DFT results

- SnCsTe2 (I4/mcm): r2SCAN meta-GGA density 5.139 g/cm³, mean distance to the nearest neighbour 3.164 Å, lattice constant a 9.281 Å, lattice constant c 7.606 Å, mean distance from the Cs site to its 10 nearest neighbours 3.903 Å
- LiZrIrSn (F-43m): DFT (PBEsol) calculated band gap 1.51 eV
- Al5AsSb4 (I-4): DFT-LDA hole mass (harmonic mean over directions) 0.190 m_e
- NbGdS4 (C2/c): DFT (PBEsol) magnetic moment 1.17 μB per atom
- L12 Pd3Sn (Pm-3m), +3% biaxial strain in the (111) plane: DFT (PBEsol) volume 16.2 Å³ per atom; vs experiment: unstrained Pd3Sn (Pm-3m): volume 15.71 Å³/atom (diffraction)
- BiGaCo2Nb2 (I-42d): HSE06 hybrid DFT lattice constant a 5.851 Å, lattice constant c 11.66 Å, density 9.689 g/cm³, mean distance to the nearest neighbour 2.463 Å
- tungsten tetrabromide oxide (WOBr4) (I4): r²SCAN+rVV10 calculated band gap 1.27 eV
- SrB2PbS6 (R-3): CAM-B3LYP calculated smallest direct gap 3.614 eV